Relaxed structures from a DFT study of Er on Ce's site in CeO2 (Fm-3m)

They can include metastable forms and reference structures, such as a clean host or a free molecule. Learned potentials proposed many of the starting structures, and made any amorphous part.

A periodic cell (Ce19ErO40, charge -1), relaxed in r2SCAN:
60
Lattice="-2.7188 5.4377 8.1565 8.1565 5.4377 2.7188 -8.1565 5.4377 -2.7188" pbc="T T T"
O -6.79 6.801 -1.356
Er 0.001 0.002 0.001
Ce -2.703 2.7 0
Ce -5.448 5.437 -0.019
Ce 0.001 5.438 0
Ce -2.703 8.177 -0.001
O -4.076 4.075 1.358
O -1.358 4.081 1.355
O 1.355 4.079 1.36
O 4.074 4.081 1.368
O -6.794 6.794 1.361
O -4.076 6.801 1.358
O -1.358 6.798 1.355
O 1.355 6.796 1.36
O 4.072 6.798 1.367
O -4.079 9.519 1.362
O -1.362 9.514 1.366
O 1.366 9.512 1.364
Ce 0 2.701 2.705
Ce -2.721 5.439 2.714
Ce 2.714 5.437 2.723
Ce -5.436 8.157 2.72
Ce 0 8.177 2.705
Ce -2.698 10.877 2.709
O -1.366 4.079 4.072
O 1.358 4.075 4.08
O -4.078 6.795 4.077
O -1.365 6.796 4.072
O 1.359 6.801 4.078
O 4.078 6.793 4.08
O 6.795 6.803 4.085
O -9.512 9.513 4.073
O -6.793 9.521 4.078
O -4.075 9.514 4.08
O -1.352 9.518 4.084
O 1.362 9.519 4.082
O -4.075 12.24 4.079
O -1.351 12.234 4.085
Ce -0.02 5.438 5.449
Ce 2.72 8.157 5.438
Ce -5.43 10.878 5.435
Ce 0.005 10.876 5.445
Ce -2.716 8.137 5.452
Ce -2.717 13.613 5.453
O -4.084 6.802 6.795
O -1.356 6.802 6.792
O 1.361 6.795 6.797
O -6.789 9.519 6.79
O -4.073 9.516 6.797
O -1.36 9.517 6.802
O 1.361 9.513 6.8
O 4.078 9.521 6.796
O -6.79 12.235 6.791
O -4.072 12.233 6.799
O -1.359 12.234 6.803
O 1.359 12.24 6.799
Ce -0.014 8.14 8.159
Ce 2.73 10.878 8.177
Ce -0.014 13.615 8.158
O 4.073 9.513 9.512

A periodic cell (Ce19ErO40, charge +1), relaxed in r2SCAN with forces of up to 0.22 eV/Å left:
60
Lattice="-2.7188 5.4377 8.1565 8.1565 5.4377 2.7188 -8.1565 5.4377 -2.7188" pbc="T T T"
O -4.095 6.836 -1.339
Ce -2.692 2.678 -0.01
Ce -5.384 5.353 -0.009
Ce 0.016 5.441 0.014
Ce -2.729 8.126 0.03
Er -0.188 10.668 0.007
O 1.344 1.337 0.724
O -6.802 6.788 1.079
O -4.066 4.059 1.345
O -1.36 4.058 1.347
O 1.383 4.071 1.382
O 4.114 4.154 1.378
O -4.081 6.757 1.376
O 1.36 6.801 1.355
O -1.422 9.437 1.383
O -4.114 9.501 1.364
O 1.329 9.514 1.397
O -1.347 6.759 1.463
Ce -0.075 2.757 2.699
Ce -2.721 5.437 2.747
Ce 2.716 5.457 2.722
Ce -5.436 8.166 2.682
Ce 0.01 8.16 2.75
Ce -2.716 10.875 2.715
O -1.34 4.089 4.051
O 1.329 4.072 4.103
O -4.071 6.843 4.062
O 1.37 6.779 4.07
O 4.089 6.788 4.066
O 6.806 6.752 4.102
O -9.534 9.52 4.055
O -6.792 9.548 4.086
O -4.085 9.532 4.09
O -1.363 9.54 4.071
O 1.375 9.505 4.097
O -4.087 12.249 4.092
O -1.362 12.264 4.093
O -1.357 6.81 4.347
Ce -2.778 8.222 5.444
Ce 2.742 8.159 5.43
Ce -5.44 10.903 5.444
Ce -0.006 10.902 5.394
Ce 0.048 5.384 5.456
Ce -2.725 13.601 5.456
O 1.351 12.282 6.684
O -4.062 6.769 6.775
O 1.353 6.85 6.776
O -6.79 9.531 6.79
O -4.07 9.508 6.797
O -1.316 9.524 6.768
O 4.112 9.544 6.787
O 1.425 9.595 6.784
O -4.08 12.198 6.844
O -1.363 12.233 6.807
O -1.382 6.785 7.375
Ce 2.764 10.928 8.147
Ce -0.029 13.614 8.145
Ce 0.166 8.336 8.15
O 4.029 9.443 9.494
O 1.363 12.273 9.477

A periodic cell (Ce19ErO40, charge +3), relaxed in r2SCAN with forces of up to 0.78 eV/Å left:
60
Lattice="-2.7188 5.4377 8.1565 8.1565 5.4377 2.7188 -8.1565 5.4377 -2.7188" pbc="T T T"
O -4.07 4.101 -1.356
O -4.177 6.838 -1.345
Ce -2.667 2.688 -0.014
Ce -5.379 5.335 0.04
Ce 0.014 5.443 0.014
Ce -2.748 8.107 0.037
Er -0.221 10.589 0.007
O 1.312 1.311 0.691
O -6.811 6.782 1.112
O -1.354 4.055 1.342
O -4.058 4.043 1.362
O 1.386 4.039 1.374
O 4.123 4.169 1.375
O -4.077 6.741 1.377
O 1.378 6.808 1.359
O -1.443 9.415 1.384
O -4.124 9.492 1.356
O 1.333 9.55 1.382
O -1.337 6.751 1.456
Ce -0.077 2.769 2.734
Ce 2.735 5.466 2.717
Ce -5.447 8.158 2.675
Ce -2.724 10.873 2.712
Ce -2.71 5.445 2.754
Ce 0.008 8.146 2.754
O -1.34 4.091 4.063
O 1.327 4.073 4.094
O 1.391 6.774 4.075
O 4.122 6.778 4.069
O 6.879 6.75 4.082
O -4.076 6.865 4.068
O 1.375 9.495 4.1
O -9.533 9.554 4.066
O -6.795 9.556 4.092
O -4.089 9.559 4.069
O -1.362 9.554 4.062
O -4.113 12.265 4.094
O -1.384 12.271 4.08
O -1.342 6.824 4.312
Ce 0.061 5.383 5.416
Ce 2.75 8.16 5.429
Ce -2.776 8.253 5.394
Ce -5.466 10.905 5.449
Ce -0.004 10.915 5.39
Ce -2.743 13.593 5.454
O 1.345 12.289 6.693
O -3.969 6.774 6.786
O 1.284 6.856 6.785
O -4.072 9.505 6.785
O -1.319 9.485 6.772
O 1.438 9.617 6.788
O 4.116 9.557 6.792
O -4.115 12.189 6.846
O -1.375 12.233 6.799
O -1.403 6.735 7.452
Ce 2.779 10.939 8.14
Ce -0.012 13.613 8.144
Ce 0.187 8.402 8.152
O 4.016 9.423 9.491
O 1.411 12.281 9.472

A periodic cell (Ce19ErO40, atomic moments summing to 0.9 μB), relaxed in r2SCAN with forces of up to 0.13 eV/Å left:
60
Lattice="-2.7188 5.4377 8.1565 8.1565 5.4377 2.7188 -8.1565 5.4377 -2.7188" pbc="T T T"
O -4.069 4.079 -1.357
O -6.796 6.797 -1.345
Ce -2.697 2.704 0.003
Ce -5.43 5.445 -0.008
Ce 0.001 5.442 0.006
Ce -2.694 8.181 0.004
O -4.071 4.075 1.362
O -1.352 4.076 1.361
O 1.364 4.083 1.362
O 4.077 4.078 1.371
O -6.794 6.797 1.363
O -4.069 6.81 1.364
O -1.353 6.803 1.362
O 1.359 6.804 1.362
O 4.078 6.804 1.369
O -4.066 9.521 1.366
O -1.345 9.525 1.375
O 1.362 9.53 1.376
Ce 0.006 2.719 2.719
Ce -2.715 5.438 2.712
Ce 2.726 5.445 2.728
Ce -5.434 8.163 2.722
Ce 0.005 8.168 2.716
Ce -2.703 10.883 2.716
O -1.362 4.088 4.084
O 1.368 4.081 4.081
O -4.07 6.794 4.081
O -1.365 6.799 4.084
O 1.369 6.806 4.08
O 4.09 6.801 4.085
O 6.818 6.795 4.091
O -9.517 9.523 4.074
O -6.796 9.523 4.081
O -4.075 9.517 4.082
O -1.345 9.528 4.082
O 1.361 9.527 4.081
O -4.078 12.241 4.085
O -1.346 12.236 4.084
Ce -0.002 5.445 5.449
Ce 2.725 8.16 5.441
Ce -5.434 10.876 5.438
Ce -2.717 8.155 5.452
Ce 0.008 10.88 5.454
Ce -2.714 13.606 5.452
O -4.072 6.796 6.792
O -1.363 6.8 6.792
O 1.359 6.803 6.801
O -4.071 9.52 6.803
O -1.357 9.518 6.806
O 1.362 9.514 6.802
O 4.083 9.524 6.804
O -6.783 12.243 6.797
O -4.072 12.241 6.802
O -1.355 12.24 6.807
O 1.361 12.25 6.805
Er -2.712 5.444 8.153
Ce -0.01 8.141 8.16
Ce 2.72 10.879 8.176
Ce -0.012 13.62 8.165
O 4.09 9.53 9.511

A periodic cell (Ce19ErO40, charge +2, atomic moments summing to 0.9 μB), relaxed in r2SCAN with forces of up to 0.35 eV/Å left:
60
Lattice="-2.7188 5.4377 8.1565 8.1565 5.4377 2.7188 -8.1565 5.4377 -2.7188" pbc="T T T"
O -4.159 6.842 -1.344
Ce -2.676 2.681 -0.013
Ce -5.375 5.334 0.03
Ce 0.01 5.442 0.012
Ce -2.74 8.111 0.033
Er -0.23 10.603 0.013
O 1.318 1.32 0.675
O -6.809 6.78 1.084
O -1.353 4.055 1.341
O -4.061 4.045 1.358
O 1.39 4.042 1.369
O 4.12 4.172 1.376
O -4.074 6.75 1.376
O 1.377 6.805 1.353
O -1.442 9.41 1.387
O -4.122 9.496 1.357
O 1.326 9.548 1.394
O -1.337 6.748 1.47
Ce -0.079 2.767 2.734
Ce -2.715 5.439 2.749
Ce 2.73 5.466 2.721
Ce -5.443 8.164 2.681
Ce 0.014 8.155 2.748
Ce -2.716 10.883 2.709
O -1.344 4.093 4.053
O 1.336 4.07 4.096
O 6.864 6.745 4.093
O 1.389 6.774 4.061
O 4.119 6.782 4.065
O -4.077 6.853 4.059
O 1.373 9.493 4.107
O -9.539 9.551 4.066
O -6.793 9.553 4.087
O -4.085 9.55 4.074
O -1.36 9.555 4.061
O -4.119 12.26 4.093
O -1.38 12.268 4.098
O -1.346 6.819 4.346
Ce 0.06 5.372 5.419
Ce -2.786 8.245 5.399
Ce 2.744 8.156 5.427
Ce -5.458 10.901 5.443
Ce -0.002 10.915 5.39
Ce -2.735 13.602 5.46
O 1.342 12.294 6.678
O -3.993 6.761 6.776
O 1.292 6.863 6.78
O -6.786 9.535 6.793
O -4.07 9.508 6.79
O -1.311 9.486 6.767
O 1.439 9.618 6.789
O 4.12 9.552 6.793
O -1.375 12.229 6.806
O -4.112 12.187 6.85
O -1.402 6.753 7.476
Ce 0.202 8.392 8.149
Ce 2.782 10.946 8.146
Ce -0.02 13.621 8.143
O 4.018 9.421 9.493
O 1.399 12.285 9.468

A periodic cell (Ce38ErO78, charge -1), relaxed in r2SCAN with forces of up to 0.12 eV/Å left:
117
Lattice="-8.1565 5.4377 8.1565 -8.1565 -8.1565 5.4377 8.1565 5.4377 8.1565" pbc="T T T"
Er -0.001 0 0
O -1.362 -1.362 1.361
Ce -2.7 -0.001 2.696
O -4.081 -4.08 4.076
O -4.078 -1.362 4.077
O -1.358 -1.358 4.078
O -4.075 1.361 4.074
O -1.358 1.355 4.082
O 1.356 1.356 4.081
Ce -5.46 -5.458 5.437
Ce -2.722 -2.721 5.431
Ce -5.435 0.007 5.435
Ce 0.001 -0.002 5.435
Ce -2.724 2.719 5.436
Ce 2.722 2.718 5.434
O -6.796 -6.795 6.799
O -6.798 -4.077 6.796
O -4.079 -4.08 6.8
O -6.797 -1.359 6.797
O -4.079 -1.359 6.797
O -1.362 -1.359 6.797
O -6.799 1.358 6.796
O -4.079 1.36 6.794
O -1.36 1.358 6.8
O 1.359 1.359 6.802
O -6.797 4.077 6.794
O -4.077 4.08 6.8
O -1.359 4.076 6.799
O 1.358 4.075 6.798
O 4.075 4.081 6.8
Ce -8.156 -5.459 8.135
Ce -5.435 -2.725 8.159
Ce -8.157 0.003 8.155
Ce -2.722 0.002 8.163
Ce -5.46 2.739 8.155
Ce -0.001 2.714 8.165
Ce 2.722 5.437 8.158
O -9.519 -4.083 9.516
O -6.795 -4.082 9.517
O -4.076 -4.08 9.518
O -9.517 -1.364 9.515
O -6.797 -1.364 9.514
O -4.078 -1.356 9.518
O -1.357 -1.359 9.515
O -9.514 1.355 9.512
O -6.8 1.356 9.512
O -4.081 1.363 9.516
O -1.364 1.36 9.52
O 1.362 1.359 9.52
O -6.795 4.076 9.516
O -4.077 4.082 9.514
O -1.359 4.08 9.518
O 1.357 4.08 9.519
O 4.076 4.08 9.512
Ce -8.157 -2.727 10.87
Ce -2.697 -2.719 10.895
Ce -10.88 0.002 10.874
Ce -5.435 0.004 10.873
Ce -0.002 -0.019 10.899
Ce -8.156 2.739 10.852
Ce -2.723 2.716 10.877
Ce 2.722 2.717 10.876
Ce -5.46 5.438 10.855
Ce 0 5.446 10.88
O -12.233 -1.361 12.238
O -9.514 -1.361 12.231
O -6.799 -1.361 12.232
O -4.081 -1.362 12.236
O -1.363 -1.357 12.234
O -9.52 1.36 12.23
O -6.794 1.359 12.23
O -4.077 1.357 12.234
O -1.357 1.363 12.238
O 1.357 1.364 12.238
O -6.8 4.079 12.235
O -4.079 4.075 12.232
O -1.361 4.083 12.236
O 1.359 4.083 12.235
O -4.082 6.799 12.231
O -1.363 6.801 12.233
O 1.362 6.803 12.234
Ce -10.879 -2.718 13.592
Ce -8.157 0.005 13.586
Ce -2.698 -0.019 13.595
Ce -5.436 2.717 13.587
Ce -0.001 2.716 13.596
Ce -2.723 5.445 13.591
Ce -0.002 8.178 13.615
O -4.081 -1.361 14.95
O -9.517 1.36 14.948
O -4.078 6.799 14.95
O -12.232 -1.361 14.951
O -9.516 -1.356 14.952
O -6.798 -1.356 14.951
O -1.361 -1.358 14.956
O -6.798 1.361 14.95
O -4.079 1.359 14.956
O -1.359 1.361 14.954
O -6.796 4.078 14.954
O -4.079 4.079 14.953
O -1.361 4.079 14.953
O -1.359 6.796 14.954
O -1.362 9.514 14.951
Ce -10.879 0.002 16.316
Ce -5.434 0.001 16.315
Ce -8.159 2.721 16.315
Ce -2.722 2.713 16.315
Ce -5.435 5.44 16.319
Ce -2.698 8.177 16.313
O -9.513 1.363 17.669
O -6.799 1.364 17.668
O -4.083 1.359 17.676
O -6.8 4.078 17.672
O -4.079 4.081 17.673
O -4.076 6.8 17.674
Ce -5.457 2.72 19.055
O -6.796 4.081 20.389

A periodic cell (Ce38ErO78, charge +1), relaxed in r2SCAN:
117
Lattice="-8.1565 5.4377 8.1565 -8.1565 -8.1565 5.4377 8.1565 5.4377 8.1565" pbc="T T T"
O -1.427 -1.432 1.38
Ce -2.715 0.003 2.715
O 1.368 1.36 3.804
O -4.004 -4.009 4.066
O -4.061 -1.331 4.078
O -1.323 -1.331 4.084
O -4.068 1.372 4.081
O -1.346 1.383 4.107
O -6.816 -6.812 4.658
Ce -5.261 -5.263 5.433
Ce -2.657 -2.664 5.446
Ce -5.424 0.011 5.438
Ce 0.011 0.008 5.427
Ce -2.712 2.712 5.448
Ce 2.728 2.726 5.408
O -6.812 -6.82 6.155
O 1.364 1.36 6.689
O -6.747 -4.091 6.813
O -4.004 -4.006 6.809
O -6.786 -1.367 6.795
O -4.063 -1.321 6.802
O -1.333 -1.34 6.791
O -6.796 1.361 6.806
O -4.082 1.387 6.803
O -1.353 1.365 6.812
O -6.83 4.084 6.792
O -4.083 4.098 6.817
O -1.367 4.091 6.794
O 1.349 4.075 6.794
O 4.045 4.071 6.781
Ce -8.218 -5.395 8.145
Ce -0.003 2.732 8.14
Ce -5.431 -2.694 8.176
Ce -8.154 -0.005 8.158
Ce -2.724 0.015 8.158
Ce -5.473 2.734 8.165
O -9.516 -4.082 9.495
O -6.81 -4.074 9.526
O -4.078 -4.087 9.51
O -9.512 -1.373 9.517
O -6.789 -1.354 9.519
O -4.075 -1.352 9.522
O -1.354 -1.334 9.502
O -9.515 1.325 9.516
O -6.798 1.37 9.52
O -4.083 1.378 9.523
O -1.364 1.369 9.541
O 1.337 1.359 9.456
O -4.083 4.097 9.518
O -1.37 4.09 9.509
O 1.341 4.08 9.513
O 4.044 4.072 9.506
O -6.831 4.097 9.565
Ce -8.149 -2.714 10.881
Ce -2.716 -2.72 10.887
Ce -10.847 -0.002 10.86
Ce -5.428 0.011 10.884
Ce -0.061 0.04 10.887
Ce -8.144 2.719 10.879
Ce -2.715 2.719 10.88
Ce 2.719 2.745 10.854
Ce -5.387 5.373 10.875
Ce 0.003 5.439 10.877
O -9.514 -1.351 12.241
O -6.794 -1.355 12.236
O -4.07 -1.365 12.24
O -1.349 -1.399 12.216
O -12.238 -1.314 12.218
O -9.478 1.375 12.243
O -6.767 1.364 12.244
O -4.052 1.351 12.249
O -1.336 1.351 12.243
O 1.407 1.35 12.196
O -4.066 4.068 12.22
O -1.344 4.07 12.237
O 1.37 4.074 12.234
O -1.353 6.8 12.237
O 1.367 6.794 12.238
O -6.761 4.085 12.306
O -4.07 6.775 12.253
Ce -10.865 -2.695 13.6
Ce -5.441 -2.724 13.585
Ce -8.142 0.014 13.603
Ce -2.7 -0.041 13.596
Ce -5.42 2.703 13.62
Ce 0.026 2.726 13.592
Ce -2.708 5.434 13.605
Ce 0.006 8.152 13.606
O -4.07 -1.367 14.949
O -1.339 1.348 14.944
O -1.425 9.445 14.941
O -9.52 -1.351 14.958
O -6.795 -1.358 14.957
O -1.341 -1.398 14.983
O -12.245 -1.311 14.981
O -4.058 1.348 14.97
O -9.475 1.376 14.972
O -6.778 1.366 14.961
O -4.072 4.077 14.95
O -1.345 4.055 14.95
O -4.09 6.786 14.964
O -1.359 6.76 14.957
O -6.787 4.082 15.071
Ce -10.848 0.005 16.331
Ce -5.431 -0.007 16.313
Ce -8.15 2.718 16.349
Ce -2.721 2.724 16.311
Ce -5.431 5.437 16.335
Ce -2.749 8.127 16.307
Er -0.195 10.677 16.319
O -9.501 1.372 17.679
O -6.773 1.361 17.669
O -4.076 1.361 17.704
O -4.077 4.059 17.657
O -4.095 6.778 17.679
O -6.794 4.08 17.948
Ce -5.394 2.657 19.055

A periodic cell (Ce38ErO78, atomic moments summing to 0.9 μB), relaxed in r2SCAN with forces of up to 0.15 eV/Å left:
117
Lattice="-8.1565 5.4377 8.1565 -8.1565 -8.1565 5.4377 8.1565 5.4377 8.1565" pbc="T T T"
Er 0.001 0.001 -0.001
O -1.356 -1.36 1.363
Ce -2.699 -0.001 2.703
O -4.082 -4.081 4.079
O -4.075 -1.361 4.078
O -1.358 -1.359 4.08
O -4.075 1.36 4.076
O -1.356 1.356 4.082
O 1.357 1.356 4.08
Ce -5.456 -5.454 5.439
Ce -2.72 -2.722 5.436
Ce -5.434 0.005 5.439
Ce 0.003 -0.002 5.435
Ce -2.721 2.717 5.439
Ce 2.72 2.715 5.437
O -6.794 -6.796 6.803
O -6.8 -4.078 6.797
O -4.079 -4.081 6.801
O -6.795 -1.359 6.799
O -4.078 -1.359 6.798
O -1.358 -1.359 6.799
O -6.801 1.359 6.799
O -4.079 1.361 6.797
O -1.358 1.357 6.801
O 1.36 1.358 6.802
O -6.796 4.076 6.795
O -4.079 4.081 6.8
O -1.358 4.075 6.798
O 1.36 4.076 6.798
O 4.08 4.081 6.801
Ce -8.155 -5.456 8.143
Ce -5.435 -2.723 8.159
Ce -8.156 -0.002 8.158
Ce -2.72 0.003 8.162
Ce -5.455 2.736 8.157
Ce 0.001 2.718 8.162
Ce -2.714 5.438 8.156
Ce 2.716 5.437 8.159
O -9.518 -4.082 9.516
O -6.793 -4.081 9.518
O -4.077 -4.08 9.52
O -9.516 -1.364 9.518
O -6.795 -1.364 9.518
O -4.075 -1.356 9.52
O -1.358 -1.359 9.518
O -9.512 1.357 9.515
O -6.8 1.358 9.515
O -4.082 1.363 9.518
O -1.36 1.36 9.52
O 1.362 1.359 9.52
O -6.797 4.079 9.519
O -4.076 4.083 9.515
O -1.358 4.078 9.519
O 1.36 4.078 9.52
O 4.078 4.082 9.514
Ce -8.156 -2.723 10.876
Ce -2.701 -2.718 10.891
Ce -10.877 0.002 10.877
Ce -5.435 0.002 10.877
Ce 0 -0.017 10.893
Ce -8.155 2.736 10.861
Ce -2.72 2.717 10.877
Ce 2.722 2.718 10.876
Ce -5.455 5.438 10.862
Ce 0.001 5.443 10.878
O -12.234 -1.363 12.24
O -9.515 -1.359 12.234
O -6.796 -1.36 12.235
O -4.079 -1.363 12.239
O -1.358 -1.36 12.235
O -9.517 1.36 12.234
O -6.794 1.359 12.233
O -4.073 1.356 12.236
O -1.355 1.362 12.239
O 1.357 1.362 12.238
O -6.797 4.078 12.236
O -4.079 4.076 12.233
O -1.359 4.083 12.237
O 1.361 4.083 12.236
O -4.078 6.799 12.233
O -1.362 6.8 12.237
O 1.363 6.801 12.237
Ce -8.156 0.001 13.591
Ce -2.699 -0.017 13.595
Ce -5.435 2.717 13.59
Ce 0.001 2.721 13.596
Ce -2.721 5.442 13.595
Ce 0.001 8.175 13.609
O -12.234 -1.362 14.952
O -9.515 -1.357 14.956
O -6.797 -1.356 14.956
O -4.076 -1.361 14.953
O -1.357 -1.359 14.958
O -9.515 1.361 14.951
O -6.797 1.362 14.952
O -4.076 1.358 14.956
O -1.355 1.36 14.955
O -6.797 4.078 14.956
O -4.078 4.079 14.955
O -1.36 4.079 14.954
O -4.076 6.8 14.952
O -1.355 6.798 14.957
O -1.36 9.516 14.951
Ce -10.875 0.004 16.317
Ce -5.435 0.002 16.315
Ce -8.157 2.72 16.319
Ce -2.721 2.716 16.315
Ce -5.434 5.442 16.318
Ce -2.7 8.174 16.316
O -9.513 1.364 17.674
O -6.799 1.363 17.671
O -4.079 1.359 17.677
O -6.797 4.079 17.674
O -4.08 4.081 17.675
O -4.073 6.8 17.675
Ce -5.456 2.719 19.049
O -6.799 4.079 20.39

A periodic cell (Ce38ErO78, charge +2, atomic moments summing to 0.9 μB), relaxed in r2SCAN:
117
Lattice="-8.1565 5.4377 8.1565 -8.1565 -8.1565 5.4377 8.1565 5.4377 8.1565" pbc="T T T"
O -1.454 -1.454 1.387
Ce -2.723 0 2.721
O 1.363 1.362 3.82
O -3.994 -3.997 4.068
O -4.061 -1.329 4.074
O -1.32 -1.324 4.084
O -4.075 1.365 4.081
O -1.357 1.388 4.111
O -6.841 -6.84 4.757
Ce -5.215 -5.214 5.438
Ce -2.646 -2.649 5.445
Ce -5.431 0.005 5.436
Ce 0.01 0.01 5.434
Ce 2.723 2.727 5.413
Ce -2.721 2.706 5.458
O -6.838 -6.838 6.121
O 1.359 1.361 6.692
O -6.747 -4.136 6.81
O -3.994 -3.993 6.814
O -6.79 -1.382 6.796
O -4.068 -1.319 6.8
O -1.335 -1.338 6.789
O -6.802 1.374 6.806
O -4.093 1.389 6.805
O -1.362 1.366 6.808
O -6.838 4.127 6.791
O -4.089 4.097 6.81
O -1.378 4.097 6.801
O 1.342 4.077 6.794
O 4.033 4.067 6.78
Ce -2.742 0.017 8.15
Ce -0.012 2.741 8.132
Ce 2.711 5.429 8.145
Ce -8.238 -5.378 8.197
Ce -5.437 -2.69 8.184
Ce -8.158 -0.004 8.159
Ce -5.478 2.746 8.168
O -9.525 -4.076 9.509
O -6.82 -4.062 9.531
O -4.082 -4.089 9.512
O -9.515 -1.372 9.518
O -4.085 -1.356 9.521
O -6.793 -1.342 9.521
O -1.37 -1.333 9.493
O -9.526 1.314 9.52
O -6.806 1.392 9.521
O -4.094 1.38 9.521
O -1.378 1.374 9.527
O 1.321 1.36 9.452
O -4.09 4.098 9.527
O -1.381 4.092 9.509
O 1.334 4.077 9.512
O 4.028 4.063 9.507
O -6.84 4.143 9.564
Ce -0.086 0.055 10.83
Ce 2.709 2.742 10.848
Ce -8.158 -2.704 10.89
Ce -2.722 -2.723 10.881
Ce -10.851 -0.005 10.855
Ce -5.429 0.015 10.886
Ce -8.147 2.715 10.886
Ce -2.721 2.717 10.88
Ce -5.376 5.358 10.93
Ce -0.005 5.431 10.875
O -6.8 -1.354 12.237
O -4.053 -1.368 12.238
O -1.303 -1.406 12.214
O -12.298 -1.312 12.22
O -9.543 -1.347 12.243
O -4.052 1.344 12.249
O -1.339 1.349 12.233
O 1.408 1.291 12.198
O -9.476 1.379 12.242
O -6.771 1.361 12.245
O 1.367 4.044 12.233
O -4.064 4.059 12.233
O -1.344 4.065 12.239
O -1.354 6.801 12.24
O 1.361 6.776 12.237
O -6.758 4.078 12.311
O -4.066 6.769 12.26
Ce -10.884 -2.699 13.603
Ce -8.151 0.013 13.605
Ce -2.689 -0.042 13.593
Ce -5.422 2.69 13.629
Ce 0.02 2.711 13.591
Ce -2.702 5.427 13.612
Ce 0.001 8.145 13.601
O -4.056 -1.376 14.947
O -1.345 4.047 14.948
O -1.449 9.423 14.937
O -9.546 -1.351 14.961
O -6.801 -1.363 14.955
O -1.301 -1.403 14.98
O -12.298 -1.307 14.98
O -4.057 1.337 14.963
O -1.34 1.345 14.95
O -9.476 1.375 14.974
O -6.782 1.358 14.961
O -4.074 4.072 14.954
O -1.364 6.75 14.959
O -4.099 6.778 14.967
O -6.792 4.077 15.072
Ce -10.851 0.001 16.341
Ce -5.434 -0.024 16.304
Ce -8.156 2.71 16.344
Ce -2.722 2.725 16.301
Ce -5.44 5.43 16.33
Ce -2.771 8.107 16.308
Er -0.258 10.616 16.322
O -6.773 1.344 17.661
O -4.076 1.349 17.689
O -9.505 1.37 17.679
O -4.077 4.046 17.653
O -4.111 6.765 17.683
O -6.802 4.072 17.941
Ce -5.38 2.634 19

A periodic cell (Ce19ErO40, charge +2, atomic moments summing to 0.9 μB), relaxed in r2SCAN with forces of up to 0.30 eV/Å left:
60
Lattice="-2.7188 5.4377 8.1565 8.1565 5.4377 2.7188 -8.1565 5.4377 -2.7188" pbc="T T T"
O -4.074 6.796 -1.359
O -4.09 4.047 -1.333
O -6.784 6.76 -1.332
Ce -5.449 5.454 -0.009
Ce -2.698 8.176 -0.012
Er 0.044 10.783 0.086
Ce -2.708 2.965 0.228
O -1.25 6.844 1.331
O 1.615 6.763 1.334
O 1.341 9.492 1.339
O 1.323 4.034 1.362
O -4.1 4.166 1.411
O -1.342 4.186 1.442
O -6.79 6.769 1.39
O -4.03 6.847 1.396
O -4.101 9.53 1.354
O -1.394 9.534 1.36
Ce -0.002 2.687 2.726
Ce -5.434 8.127 2.744
Ce 0.028 8.181 2.692
Ce -2.716 10.879 2.672
Ce 2.655 5.325 2.776
Ce -2.692 5.517 2.759
O 4.041 6.829 3.987
O 6.803 6.858 3.995
O 1.36 9.481 4.036
O -4.142 12.174 4.028
O -1.376 12.243 4.036
O 1.343 4.031 4.086
O -1.381 4.102 4.118
O 1.33 6.732 4.069
O -1.351 6.846 4.067
O -9.495 9.514 4.092
O -6.787 9.476 4.079
O -4.074 9.482 4.076
O -1.353 9.545 4.067
O -4.065 6.739 4.156
Ce 2.667 8.061 5.383
Ce -2.672 8.232 5.388
Ce -5.447 10.865 5.437
Ce -0.011 10.869 5.409
Ce -2.73 13.582 5.432
Ce -0.067 5.421 5.45
O 1.327 9.387 6.709
O 4.082 9.407 6.729
O 1.233 6.726 6.807
O -4.777 6.788 6.786
O -1.651 6.819 6.798
O -4.051 9.486 6.846
O -1.341 9.548 6.789
O -4.083 12.229 6.774
O 1.337 12.157 6.847
O -1.375 12.259 6.762
Ce 2.703 10.59 7.941
Ce -2.673 10.904 8.136
Ce -0.042 13.665 8.086
Ce -0.083 8.089 8.162
O 1.312 9.535 9.47
O 4.083 9.559 9.476
O 2.014 12.239 9.504

A periodic cell (Ce19ErO40, charge +2, net moment 1 μB), relaxed in HSE06 with forces of up to 0.19 eV/Å left:
60
Lattice="-2.7188 5.4377 8.1565 8.1565 5.4377 2.7188 -8.1565 5.4377 -2.7188" pbc="T T T"
O -4.067 4.103 -1.354
O -4.149 6.848 -1.339
Ce -2.668 2.677 -0.024
Ce 0.014 5.433 0.016
Ce -2.751 8.096 0.041
Er -0.241 10.592 0.011
Ce -5.364 5.312 0.06
O 1.343 1.34 0.656
O -6.815 6.778 1.064
O -1.358 4.048 1.338
O -4.065 4.046 1.356
O 1.392 4.044 1.373
O 4.122 4.18 1.374
O -4.075 6.742 1.381
O 1.377 6.798 1.35
O -1.463 9.395 1.392
O -4.136 9.491 1.352
O 1.334 9.524 1.42
O -1.335 6.738 1.486
Ce -0.106 2.773 2.745
Ce 2.73 5.469 2.714
Ce -5.441 8.168 2.675
Ce -2.725 10.883 2.703
Ce -2.715 5.434 2.75
Ce 0.02 8.151 2.754
O -1.336 4.088 4.041
O -4.076 6.858 4.048
O -9.522 9.532 4.049
O 1.322 4.074 4.106
O 1.391 6.77 4.056
O 4.112 6.781 4.061
O 6.84 6.754 4.113
O -4.082 9.547 4.07
O 1.375 9.487 4.127
O -6.786 9.562 4.089
O -1.363 9.561 4.051
O -4.12 12.26 4.098
O -1.385 12.27 4.108
O -1.345 6.818 4.369
Ce 0.078 5.363 5.407
Ce 2.748 8.148 5.437
Ce -2.799 8.27 5.37
Ce -0.017 10.913 5.389
Ce -5.465 10.908 5.454
Ce -2.741 13.594 5.464
O 1.339 12.3 6.656
O -4.013 6.776 6.757
O 1.299 6.871 6.776
O -4.069 9.507 6.779
O -1.301 9.49 6.761
O 1.449 9.623 6.802
O 4.129 9.557 6.787
O -1.38 12.227 6.812
O -4.111 12.18 6.862
O -1.379 6.775 7.496
Ce 2.796 10.959 8.136
Ce -0.023 13.621 8.139
Ce 0.233 8.427 8.152
O 4.005 9.406 9.475
O 1.397 12.288 9.459
